Computed values

monoclinic ordered Zr$_{0.5}$Ti$_{0.5}$S$_2$ (C2/m) was studied in r²SCAN+rVV10, where its G equals 27.6 GPa, its tensile modulus equals 67.1 GPa, its Poisson's ratio equals 0.22, its density equals 3.51 g/cm^3, its hydrostatic bulk modulus equals 30.8 GPa and its Ranganathan–Ostoja-Starzewski anisotropy index equals 4.7.
Within r2SCAN meta-GGA, rhombohedral aluminum fluoride is found to have a G of 69.6 GPa, a tensile modulus of 140 GPa, a Poisson's ratio of 0.00, a density of 3.25 g/cm^3, a hydrostatic bulk modulus of 39.6 GPa and a Ranganathan–Ostoja-Starzewski anisotropy index of 1.7. In the lab, it shows a density of 3.197 g/cm³ (293 K) and a bulk modulus of 53.06 GPa (powder, 295 K, diamond-anvil X-ray diffraction).